DFT results

Calculations on In3GaSe2S4 (P1) with PBE yield an enthalpy of mixing ΔH_mix from the R3 end members In3GaS6 and In3GaSe6 of 8.008 meV/atom. With r²SCAN, we obtain for a neutral As vacancy (next to 3 Al and 1 Ga) in CuPt-ordered GaAlAs2 (R3m) (64-atom cell, from the pure elements) (remark: doubtful: it includes the strain energy of another functional's geometry) an E_form of 4.6 eV. With PBEsol, we obtain for an ultrathin sheet of In5GaTe4Se2 a mixing enthalpy ΔH_mix with respect to In5GaSe6 and In5GaTe6 in the same 2D structure of 3.173 meV/atom. In the lab, undoped AgAlS2 (I-42d) shows a band gap of 3.13 eV (single crystal, room-temperature gap). Calculations on Sc substituting for Al in AgAlS2 (P3m1) (1 out of 9) with B3LYP yield a calculated widest DOS gap near the Fermi level E_F of 3.216 eV and a calculated E_LUMO − E_HOMO of 3.216 eV. Measurements on MgCO3 (R-3c) find a density of 2.958 g/cm³ (293 K). Calculations on MgCO3 (Pnma) with PBE yield an a of 5.928 angstrom, a b-axis lattice constant of 7.644 angstrom, a unit-cell parameter c of 4.383 angstrom, a mass per unit volume of 2.820 g/cm³, an avg. NN distance r_NN of 1.457 angstrom and a shortest interatomic distance d_min of 1.290 angstrom. Calculations on Al3PAs2 (P3m1) with PET-OMat-S (machine-learned potential) (remark: without LO-TO splitting) yield a highest optical phonon frequency at Γ of 419 cm-1. When bulk RhGe (Pnma) is measured, the band gap is 0 eV (a metal, no gap). Calculations on the RhGe(001) surface (Pnma) (13.0 Å slab) with LDA yield a calculated band gap of 0.0 eV. With HSE06@PBE, we obtain for an ultrathin sheet of W2MoS5Se (Cm) (2L) (remark: doubtful) a valence band maximum below the vacuum level of 5.6 eV. With PBE, we obtain for the (010) surface of Zr2NiP (P21/m) (3.6 Å film) an avg. NN distance r_NN of 2.428 angstrom, a separation of the film's two opposite outermost atomic planes of 1.762 angstrom and a shortest interatomic distance d_min of 2.357 angstrom. With PW91, we obtain for In substituting for Zn in ordered Mg0.5Zn0.5F2 (Cmmm) (1 out of 4) (remark: doubtful: the moment doesn't fit the electron count, so bands are partly filled on this k-mesh) a net spin magnetization integrated over the cell of 0.531 μB and a largest local spin magnetic moment μ_spin of 0.170 μB. Calculations on Ge substituting for B in KBBF (KBe2BO3F2) (1 out of 4) with PBEsol yield a net spin magnetization integrated over the cell of 1 μB and a largest local spin magnetic moment μ_spin of 0.098 μB. Calculations on Cd6Te5Se (Cm) with PBEsol yield a hole effective mass (harmonic mean over directions) of 0.159 m_0. Calculations on the Y2SSe2(11-20) surface (P-6m2) (8.8 Å slab) with HSE06@PBE yield a calculated lowest direct bandgap of 1.877 eV. With HSE06, we obtain for ordered GaTe0.75S0.25 (P1) a calculated widest DOS gap near the Fermi level E_F of 1.422 eV and a calculated E_LUMO − E_HOMO of 1.422 eV. In the lab, SnO (P4/nmm) shows a band gap of 0.7 eV. With rev-vdW-DF2, we obtain for α-SnO a calculated band gap of 0.2 eV. Calculations on As substituting for Si (next to 4 Ni and 5 Pd) in PdNiSi (Cm) (1 out of 9) with PBEsol yield an a of 6.347 angstrom, a b-axis lattice constant of 11.31 angstrom, a unit-cell parameter c of 3.169 angstrom, a mean dopant-site bond length (CN = 9) of 2.446 angstrom and a relative change in volume per atom of 0.974 %. With rSCAN, we obtain for InGaAl4N6 (Cm) (remark: doubtful: it includes the strain energy of another functional's geometry) an E_form of -1.2 eV/atom. Calculations on the (010) surface of AgBiO2 (C2/m) (8.8 Å film) with PBEsol yield a valence band maximum below the vacuum level of 4.6 eV. With PBEsol, we obtain for the (11-20) surface of HfZrN2 (P-6m2) (4.7 Å film) a vacuum work function of 3.7 eV. In the lab, GeO2 (amorphous) shows a formation enthalpy of -128.3 kcal/mol (298 K, glass). With PBEsol, we obtain for beta-quartz GeO2 (P6222) an E_form of -1.6 eV/atom. Calculations on a neutral Si-on-S antisite defect in Co3SeSi2S (R3m) (vs. pure elements, 28 atoms/cell) with PBEsol yield an E_form of 0.8 eV. Calculations on CoNi2Cu2 (I4/mmm) with PET-OMat-S (machine-learned potential) yield a bulk modulus of 177 GPa. With PBEsol, we obtain for a neutral H interstitial in TaNb2Al9 (Immm) (36-atom cell, from the pure elements) an E_form of 0.5 eV. Calculations on the SrSnP(100) surface (P4/nmm) (10.8 Å slab) with revPBE yield a density of electronic states g(E) within roughly 0.2 eV on either side of the Fermi level of 0.354 states/eV per atom. Experimentally, LaLuO3 (Pnma) has an optical gap of 5.6 eV (at an unstated temperature, on a single crystal). With PBE0@PBE, we obtain for LaLuO3 (P21/m) a calculated band gap of 6.6 eV. Calculations on a neutral In monovacancy in ordered Sc0.5In0.5N (R-3m) (in-plane biaxial strain of +2%, (0001) orientation (pseudocubic {111}), 28-atom simulation cell) with r2SCAN+rVV10 yield a net spin magnetization integrated over the cell of 2.994 μB and a largest local spin magnetic moment μ_spin of 0.264 μB. Calculations on the (11-20) surface of layered LiCoO2 (R-3m) (4.2 Å film) with MACE-MPA-0 (machine-learned potential) yield a surface energy σ of 1.3 J m-2. Calculations on a (100) film of HfO2 (about 9 Å thick, with Sn for the outermost Hf) with LDA yield an avg. NN distance r_NN of 2.068 angstrom, a thickness between the outermost atoms of 7.252 angstrom and a nearest-neighbor distance between a substituted site and the rest of the film of 2.022 angstrom. With vdW-DF, we obtain for the B2 TiCo(110) surface (10.5 Å slab) (remark: doubtful: it includes the strain energy of another functional's geometry) a surface energy σ of 1.8 J m-2. With PBEsol, we obtain for the (001) surface of PdNiSi2 (P21/m) (5.8 Å film) (remark: doubtful: the k-mesh, or the interpolation on it, may be too coarse) a density of electronic states g(E) within roughly 0.2 eV on either side of the Fermi level of 0.544 states/eV per atom. With r²SCAN, we obtain for the (010) surface of Fe3NiSi2 (Amm2) (7.8 Å film) a vacuum work function of 4.6 eV. With PBEsol, we obtain for ordered Si0.5Ge0.5C (P-4m2) a mean electronic dielectric constant ε_∞ of 7.577 and a mean long-wavelength refractive index of 2.753.